Simulation summary

r2SCAN+D3 run on CsTa3O6(SeO3)2 (P-3m1) finished: volume = 15.5 Å³/atom; vs lab value: volume 15.47 Å³/atom (293 K, diffraction)
DFT (PBEsol) run on Ti2SnC MAX phase (P6_3/mmc, no. 194) finished: volume = 14.5 Å³/atom
BEEF-vdW run on pyrite-type RuS2 (Pa-3, no. 205) finished: volume = 15.3 Å³/atom; vs lab value: volume 14.72 Å³/atom (diffraction)
DFT (r2SCAN) run on K2Ce(PO4)2 (I41/amd) finished: volume = 16.0 Å³/atom; vs lab value: volume 15.86 Å³/atom (diffraction)
PBE+D3 run on γ-Ge3N4 (Fd-3m, no. 227) finished: volume = 10.1 Å³/atom
MS2 run on L12 YPt3 finished: volume = 16.8 Å³/atom; vs lab value: volume 16.84 Å³/atom (diffraction)
vdW-DF2 run on Cs2AgVS4 (Fddd, no. 70) finished: volume = 33.7 Å³/atom; vs lab value: volume 30.87 Å³/atom (diffraction)
PBE+U run on LiCrGe2O6 (P2_1/c, no. 14) finished: volume = 11.3 Å³/atom; vs lab value: volume 10.79 Å³/atom (295 K, diffraction)
MS2 run on Fe2Ge3 (P-4c2, no. 116) finished: volume = 13.3 Å³/atom
optB86b-vdW run on K3Cu3Th2S7 (Cmcm) finished: volume = 23.1 Å³/atom; vs lab value: K3Cu3Th2S7 (Pbcn): volume 23.32 Å³/atom (273 K, diffraction)
rev-vdW-DF2 run on Co2MnGe (Fm-3m) finished: volume = 11.6 Å³/atom
r2SCAN-L run on tetragonal TlSe finished: volume = 29.7 Å³/atom; vs lab value: volume 28.02 Å³/atom (diffraction)
revPBE+D3 run on paraelectric SbSI (Pnma, no. 62) finished: volume = 27.8 Å³/atom; vs lab value: volume 29.73 Å³/atom (diffraction)
optB88-vdW run on Ta4AlC3 (P63/mmc) finished: volume = 12.9 Å³/atom; vs lab value: volume 12.64 Å³/atom (293 K, diffraction)
HSEsol run on NaCl-type CaTe finished: volume = 31.5 Å³/atom; vs lab value: volume 31.93 Å³/atom (diffraction)
LAK run on NaYTe4O10 (P4_2/nbc, no. 133) finished: volume = 17.3 Å³/atom; vs lab value: volume 16.82 Å³/atom (298 K, diffraction)
r2SCAN+D3 run on o-LiBH4 finished: volume = 8.1 Å³/atom
optB86b-vdW run on K3NaSn3Se8 (P4/nbm, no. 125) finished: volume = 30.1 Å³/atom
optB86b-vdW run on CrP4 (C2/c, no. 15) finished: volume = 14.9 Å³/atom
PET-OMat (a learned potential that was trained on PBE), at its own relaxed structure and not DFT's run on C15 GdFe2 (Fd-3m) finished: volume = 15.9 Å³/atom
optB86b-vdW run on CsCl-type HfRh finished: volume = 17.1 Å³/atom; vs lab value: volume 16.80 Å³/atom (diffraction)
rVV10 run on MnGeAs2 (I-42d, no. 122) finished: volume = 24.0 Å³/atom
RPBE run on A15 V3Sn finished: volume = 15.6 Å³/atom; vs lab value: volume 15.23 Å³/atom (diffraction)
revPBE run on Nb2SnC MAX phase finished: volume = 16.2 Å³/atom
vdW-DF2 run on KV4O10 (Cmcm, no. 63) finished: volume = 14.2 Å³/atom; vs lab value: volume 13.26 Å³/atom (diffraction)
HSEsol run on PrPt2 (Fd-3m, no. 227) finished: volume = 19.1 Å³/atom; vs lab value: volume 19.09 Å³/atom (diffraction)
LAK run on o-Ni4B3 finished: volume = 8.5 Å³/atom; vs lab value: volume 8.36 Å³/atom (diffraction)
DFT (PBE) run on B2 TiOs (Pm-3m, no. 221) finished: volume = 14.8 Å³/atom; vs lab value: volume 14.61 Å³/atom (diffraction)
BLYP run on NdVO4 (I41/amd) finished: volume = 15.3 Å³/atom; vs lab value: volume 14.39 Å³/atom (diffraction)
HSEsol run on Ba(N3)2 (P2_1/m, no. 11) finished: volume = 15.7 Å³/atom
r2SCAN+D4 run on LaSbS2Br2 (P2_1/c, no. 14) finished: volume = 28.6 Å³/atom; vs lab value: volume 28.48 Å³/atom (diffraction)
DFT (r2SCAN) run on MgIn2S4 (Imma, no. 74) finished: volume = 22.2 Å³/atom; vs lab value: MgIn2S4 (Fd-3m): volume 21.80 Å³/atom (diffraction)